First-principles data

DD-r2SCANH with spin-orbit coupling run on AcNbO₄ (I4₁/a, tetragonal) finished: theoretical electronic band gap = 7.1 eV
GW (G0W0@r2SCAN) run on chalcopyrite BeSiAs₂, start: r²SCAN finished: theoretical electronic band gap = 1.9 eV
DFT-r2SCAN run on ordered Cs₀.₅Rb₀.₅SnP (P2₁/m, monoclinic) finished: theoretical electronic band gap = 0.4 eV
DFT-r2SCAN run on Ag16Hg7AlRuSi7O32 (Cmm2) finished: theoretical electronic band gap = 0.1 eV
DFT-HSE06 run on LaPaO₄ (I4₁/a, tetragonal) finished: theoretical electronic band gap = 4.9 eV
DFT-PBEsol run on Ti₃C (P6̄m2, hexagonal) finished: theoretical electronic band gap = 0.0 eV
DFT-r2SCAN run on Mg₆Pd (Cmcm, orthorhombic) finished: theoretical electronic band gap = 0.0 eV
DFT-HSE06 run on Na₂MgSnSe₄ (I4̄2m, tetragonal) finished: theoretical electronic band gap = 2.5 eV
DFT-HSE06 run on Dy₂O₃ (R3̄m, rhombohedral) (remark: 4f levels left out) finished: theoretical electronic band gap = 4.8 eV; vs experiment: Dy2O3 (Ia-3): band gap = 4.9 eV (optical edge)
DFT-HSE06 run on spinel CdSc₂S₄ finished: theoretical electronic band gap = 2.0 eV; vs experiment: band gap = 2.3 eV (spinel)
r2SCAN+rVV10 run on ScZr₂Ru₄Bi (I4/mmm, tetragonal) finished: theoretical electronic band gap = 0.0 eV
evGW0 run on BaSiSe3 (Pnma) finished: theoretical electronic band gap = 3.4 eV